Task: estimate the HSE06 result for KVO₃ (Pbcm).
Answer: theoretical VBM–CBM gap 4.65 eV
In experiments on it, the band gap is 3.1 eV (powder, 295 K, diffuse reflectance).

Q: What does r2SCAN+rVV10 give for La₃SnN (Pm3̄m)?
A: The theoretical VBM–CBM gap is 0.00 eV.